Simulation summary

At the the RPA on the volume (on r2SCAN's orbitals) level, Ni2B (space group I4/mcm) shows a RPA atomic volume of 8.81 Å³ per atom. Experimentally, it has a volume of 8.82 Å³/atom (diffraction).